Formula  Space group  Case  Theory  Remark  Result  observed
CaNbO3  R3c, rhombohedral  -  GGA-PBEsol  -  stiffness matrix element C33 158.9 GPa; stiffness matrix element C44 78.95 GPa; VRH Poisson's ratio 0.334; polycrystalline P-wave velocity 7.130 km s⁻¹; S-wave velocity of the polycrystalline material 3.560 km s⁻¹; θ_D from elastic constants 515.4 K  -
γ′-TiCo3  -  -  GGA-PBEsol  -  lattice constant a 3.547 Å  a = 3.612 Å (295 K)
Chevrel-phase Mo6BiSe8  -  Br_{Se} (4-fold site), 1 of 16 replaced  HSE  doubtful: the cells may differ in a second way, such as a distortion that only some of them made, so their differences needn't come from the stated change  electronic DOS in a window of about ±0.4 eV centered on the Fermi energy 0.260 states/eV per atom  -
ordered K0.5Na0.5SrCl3  R3, rhombohedral  Ba_{K}, 1 of 4 replaced  AM05  -  calculated widest band gap in the vicinity of the Fermi level 5.055 eV; calculated energy separation between the highest filled and lowest empty states 0.000 eV  -
ZrCuSn  P63mc  (11-20) surface, 6.6 Å film  r²SCAN  -  calculated bandgap 0.0 eV  -
wadsleyite (Mg2SiO4)  Imma, orthorhombic  -  HSE  -  calculated widest band gap in the vicinity of the Fermi level 6.646 eV; calculated energy separation between the highest filled and lowest empty states 6.646 eV  Mg2SiO4 (forsterite, Pnma): band gap 8.8 eV (298 K, approximate value)
ordered Cd0.25Hg0.75Te  I-42m, tetragonal  -  r²SCAN  -  volume 35 Å^3/atom  -
B20 MnSi  P213  (001) surface, 8.9 Å film  r²SCAN  doubtful  electron work function 4.4 eV  -
Sr3MnN3  P63/m, hexagonal  P_{N}, 1 of 12 replaced  GGA-PBEsol  -  substitution energy 1.0 eV  -
AgBi2F8  C2/m, monoclinic  (110) slab, 10.5 Å thick film  HSE  -  electronic DOS in a window of about ±0.2 eV centered on the Fermi energy 0.160 states/eV per atom  -
YIrSi  Pnma, orthorhombic  neutral Ir_{Y}, 24-atom cell, chemical potentials of the pure elements  HSE  doubtful: it includes the strain energy of another functional's geometry  defect formation enthalpy ΔH_f 2.1 eV  -
VRuIrGa  F-43m  -  MACE-MPA-0 (machine-learned potential)  -  B_0 243 GPa  -